TiHfBC (Cmcm), (010) face | PET-MAD, on structures that it relaxed and DFT didn't (remark: on the Ti side of (010), N next to Ti, H to B and Ti) | barrier to splitting adsorbed NH3 by a learned potential, which relaxed the structures: 0.70 eV | transition-state energy for splitting NH3 by a learned potential, which relaxed the structures: -0.44 eV | energy of NH3's fragments side by side by a learned potential, which relaxed the structures: -2.17 eV
Ge₁₇Te₂ (R3̄m) | HSE06 | theoretical least direct gap: 0.46 eV
Sr₂LiSbTe (P6₃/mmc) | r2SCAN+rVV10 | density: 4.55 g/cm³ | energy above competing phases: 9 meV/atom | cohesive energy: 3.65 eV/atom
RbReO₄ (rubidium perrhenate) (Pnma) | HSE06 | theoretical band gap: 5.97 eV
KH₂S₃ (P1̄) | r2SCAN | net moment: 0.00 μB per atom
Ta₂₆ThC₂₇ (Fm3̄m) | r2SCAN | energy of formation: -0.63 eV per atom
Sn₂Pt₁₅Ta₂Tm (R3̄m), (0001) face | the study of adsorption in HSE06 (starting from r2SCAN's structures) | adsorption energy of H by HSE06: -0.47 eV | adsorption energy of S by HSE06: -0.83 eV | adsorption energy of H less that of S by HSE06: 0.36 eV
CsH (caesium hydride) (Pm3̄m) | r2SCAN+rVV10 | volume: 26.7 Å³ per atom [measured: CsH (Fm-3m): volume = 32.40 Å³/atom (diffraction)]